Simulation summary

LDA run on Cu in Fm-3m finished: volume = 10.9 Å³/atom; vs measured: volume = 11.50 Å³/atom (diffraction)
MACE-MPA-0 (machine-learned potential) run on VNbO₄ in Cmmm, #65 finished: volume = 11.6 Å³/atom
LDA run on L12 VRh₃, +2.4% uniaxial strain parallel to [001] finished: volume = 13.1 Å³/atom; vs measured: unstrained VRh3 (Pm-3m): volume = 13.55 Å³/atom (diffraction)
PET-MAD-S 1.6 (machine-learned potential) run on GaAl₂As₃ in P3m1, #156 finished: volume = 22.9 Å³/atom
r2SCAN+D3(BJ) run on zinc monosulfide (ZnS) in P6₄22, #181 finished: volume = 17.4 Å³/atom; vs measured: ZnS (16-layer polytype, P63mc): volume = 19.78 Å³/atom (diffraction)
PET-MAD-S 1.6 (machine-learned potential) run on Ba2HfZrSe6 in P-3m1 finished: volume = 28.7 Å³/atom
LDA run on silver aluminum ditelluride (AgAlTe₂) in Amm2, #38 finished: volume = 26.1 Å³/atom; vs measured: AgAlTe2 (I-42d): volume = 29.31 Å³/atom (diffraction)
MACE-MPA-0 (machine-learned potential) run on Sr2BiNbO6 in I4/m, at 5 GPa finished: volume = 14.8 Å³/atom